Calculated properties

We ran r2SCAN+rVV10 on PtSTe (P3m1) (remark: doubtful) and found that its ⟨vF⟩ is 4.412 10⁵ m/s.
We ran GGA-PBEsol on Ni3Cu3Sn2 (Pm) and found that its mean atomic volume is 13 Å3/atom.
When Al5P3As2 (I-4m2) is calculated with GGA-PBE, the bulk modulus is 76 GPa.
We ran CHGNet 0.3.0 (machine-learned potential) on MnSiO3 (R3c) (at 2.5 GPa) and found that its mean atomic volume is 9 Å3/atom. When MnSiO3 (P-1) at ambient pressure is measured, the volume is 11.60 Å³/atom (diffraction).
We ran AM05 on Sr2SeSO2 (R3m) and found that its conduction-band effective mass is 0.62 m0.
We ran GGA-PBEsol on Zn2As2O7 (C2/m) (+2% biaxial strain in the (010) plane, other dimensions held) and found that its calculated Eg is 1.7 eV.
When ScN (P6_3mc) (on the lattice of InN) is calculated with GGA-PBE (remark: without LO-TO splitting), the ω_max(Γ) is 507 cm^-1. Measurements on ScN (Fm-3m) find a highest zone-centre phonon of 340.7 cm⁻¹ (film, spectroscopic ellipsometry).
We ran AM05 on GdCo3B2 (P6/mmm) and found that its net magnetic moment μ is 1.2 μB/atom. Measurements on it find a saturation moment per atom of 1.15 μB.